First-principles data

Al3PSb2 in P3m1, +1.6% uniaxial strain along [0001], other dimensions held | HSE | calculated band gap: 0.88 eV
AlSiTe3 in C2/m | r²SCAN0 | calculated band gap: 2.53 eV
ZnN6 in C2, -2.4% biaxial strain in the (001) plane | HSE | calculated band gap: 4.79 eV
BeCu2GeTe4 in I-42m, on the lattice of BeCu2SiTe4 | r²SCAN | calculated band gap: 0.00 eV
TaNbMoAl in P4mm | HSE | calculated band gap: 0.00 eV
TiHfWC3 in Imm2 | HSE | calculated band gap: 0.00 eV
MnRh2Al3 in P4/mmm, +2% biaxial strain in the (110) plane | HSE | calculated band gap: 0.00 eV
orthorhombic antimony selenide, -3% biaxial strain in the (010) plane | optB88-vdW | calculated band gap: 0.75 eV [measured: unstrained Sb2Se3 (Pnma): band gap 1.2 eV (300 K)]
HfCoZn in Cmcm, +1.5% uniaxial strain along [100] | r²SCAN+SOC | calculated band gap: 0.00 eV
ZnCuTeF in P4/nmm | HSE | calculated band gap: 0.00 eV
AgCuAl2O4 in P-6m2, -2.4% biaxial strain in the (0001) plane | PBEsol+D3(BJ) | calculated band gap: 0.94 eV
MoAu2Cu in P4mm | HSE | calculated band gap: 0.00 eV
Ga3AlAs2Sb2 in Cmm2 | HISS | calculated band gap: 1.03 eV
Se2S in C2, -0.5% biaxial strain in the (010) plane | HSE06+D3 | calculated band gap: 2.46 eV
In7As2Bi5 in R3m, on the lattice of In7As2Sb5 | HISS+SOC | calculated band gap: 0.00 eV
wurtzite GaN in P63mc, +1% biaxial strain in the (10-10) plane | HSE | calculated band gap: 3.07 eV [measured: unstrained GaN (P63mc): band gap 3.5 eV (bulk)]
hR24-tungsten triboride | vdW-DF3-opt1 | calculated band gap: 0.00 eV
ScRhCu2 in P4/mmm | HSE | calculated band gap: 0.00 eV
Hf2TiTe6 in P-3m1 | MS2 | calculated band gap: 0.00 eV
HgIn4P4Se in R3m | HSE | calculated band gap: 1.03 eV
Zn4InGaO7 in P6_3/mmc | MVS | calculated band gap: 1.85 eV [measured: Zn4InGaO7 (amorphous): optical gap 2.85 eV (298 K, nominal target composition, film Zn content differs, Tauc plot)]
alpha-zinc diphosphide | HSE | calculated band gap: 2.20 eV [measured: band gap 2.1 eV (single crystal, indirect gap)]
M'-gadolinium tantalate, -2% biaxial strain in the (001) plane | r²SCAN0 | calculated band gap: 6.88 eV
LaAlF6 in R-3 | HSE | calculated band gap: 9.40 eV